2H-SiC (P63mc), (10-10) surface, 13.3 Å film, hydrogen-capped
functional: HSE06@PBE
calculated minimum vertical band gap: 3.990 eV
measured: bulk SiC (3C, F-43m): smallest direct gap = 6.0 eV (298 K)

Ge₂CO₂ (I4̄m2), sheet, 3-layer stack
functional: PBE0@PBE
calculated minimum vertical band gap: 3.671 eV

HfTiO₄ (C2/m), (100) face, 10.0 Å thick film
functional: WC
calculated minimum vertical band gap: 2.158 eV

Na2ZnGeO4 (C2221), (110) surface, 10.9 Å film
functional: SCAN
calculated minimum vertical band gap: 3.178 eV

WMoS₂Se₂ (Cm), sheet, layer count 1
functional: r²SCAN+rVV10
calculated minimum vertical band gap: 1.640 eV
measured: WMoS2Se2 (alloy, P63/mmc): optical gap = 1.74 eV (nanostructure, UV-Vis absorbance)

β-ZrNI
functional: PBE+D3(BJ)
calculated minimum vertical band gap: 1.784 eV

LaYO₃ (P3̄m1), (112̄0) face, 7.5 Å thick film
functional: LDA
calculated minimum vertical band gap: 2.846 eV

TiCoBi (F4̄3m)
functional: LAK
calculated minimum vertical band gap: 1.855 eV

Ag2HgSiTe4 (I-42m), (100) surface, 9.4 Å film
functional: rev-vdW-DF2
calculated minimum vertical band gap: 0.603 eV

α-LiAlO₂, (112̄0) face, 4.2 Å thick film
functional: r²SCAN
calculated minimum vertical band gap: 3.105 eV

HfSiO4 (Cmmm), (010) surface, 9.8 Å film
functional: r²SCAN+D3(BJ)-ATM
calculated minimum vertical band gap: 1.667 eV

α-PtO₂ (P3̄m1)
functional: PBEsol
calculated minimum vertical band gap: 1.901 eV